First-principles data

Calculations on ordered BeHg0.5Zn0.5TeSe (space group Cm, #8) with HSE06 yield a calculated energy band gap of 1.1 eV.

Calculations on Na replacing Ga (Na_{Ga}) in zinc-blende GaP (space group F-43m, #216) (Na doping level: 6.25%) with HSE06 yield a calculated widest DOS gap near the Fermi level EF of 2.017 eV and a calculated energy separation between the highest filled and lowest empty states of 0.000 eV. Experiment gives undoped GaP (F-43m) a band gap of 2.26 eV (300 K).